DFT results

According to DFT (r2SCAN), GdBi2 in C2/m, No. 12 has an atomic volume of 30.3 Å³ per atom.
According to r2SCAN+D4, CuIrTe2 in P-3m1, No. 164 has an atomic volume of 20.3 Å³ per atom.
According to DFT (r2SCAN), K2ThIrO6 in Fm-3m, No. 225 has an atomic volume of 14.9 Å³ per atom.
According to DFT (PBE), La2O2Te in P-3m1 has an atomic volume of 22.8 Å³ per atom. In experiments on La2O2Te (I4/mmm), the volume is 22.26 Å³/atom (diffraction).
At the DFT (r2SCAN) level, PbSb2F12 in P-3, No. 147 shows an atomic volume of 16.2 Å³ per atom.
According to r2SCAN+rVV10, LiCrVF6 in P-31c, No. 163 has an atomic volume of 10.6 Å³ per atom.
According to DFT (r2SCAN), Rb3AgSe2 in R-3c, No. 167 has an atomic volume of 39.7 Å³ per atom.
According to r2SCAN+rVV10, KFeTe2 in I-42d has an atomic volume of 34.1 Å³ per atom.
According to vdW-DF3-opt2, CsPtO3 in P6_3/mmc, No. 194 has an atomic volume of 18.5 Å³ per atom.
At the r2SCAN+U level, Mg4CoO5 in I4/m, No. 87 shows an atomic volume of 9.4 Å³ per atom.
At the r2SCAN+rVV10 level, Bi2PdO4 in P4/ncc, No. 130 shows an atomic volume of 15.5 Å³ per atom. As measured, it has a volume of 15.68 Å³/atom (diffraction).
At the DFT (PBE) level, YFe2B2 in Fddd, No. 70 shows an atomic volume of 12.2 Å³ per atom.
At the r2SCAN+rVV10 level, SnSi3S8 in P1, No. 1 shows an atomic volume of 23.1 Å³ per atom.
At the r2SCAN+rVV10 level, Ag3Au5S4 in P1 shows an atomic volume of 20.6 Å³ per atom.
According to DFT (r2SCAN), EuBeF4 in I4_1/amd, No. 141 has an atomic volume of 13.8 Å³ per atom.
At the hybrid DFT (HSE06) level, CaBe(CO3)2 in C2, No. 5 shows an atomic volume of 13.8 Å³ per atom.
According to DFT (r2SCAN), Mn8Co3Ni5 in Pm-3m, No. 221 has an atomic volume of 12.1 Å³ per atom.
According to DFT (r2SCAN), TaW5BeGe in Pmm2 has an atomic volume of 15.1 Å³ per atom.
According to DFT (r2SCAN), Mg2Ni5CuB in I4mm, No. 107 has an atomic volume of 11.3 Å³ per atom.
According to r2SCAN+rVV10, LaYSi2Te6 in R3, No. 146 has an atomic volume of 34.6 Å³ per atom.
According to DFT (r2SCAN), V2BrCl3 in R-3m, No. 166 has an atomic volume of 23.0 Å³ per atom.
At the r2SCAN+U level, CsMoF3 in I4/mcm, No. 140 shows an atomic volume of 19.8 Å³ per atom.
According to HSEsol, CsBeAuS2 in Cccm, No. 66 has an atomic volume of 23.5 Å³ per atom.
According to r2SCAN+rVV10, LuAgTe2 in P3m1, No. 156 has an atomic volume of 30.3 Å³ per atom.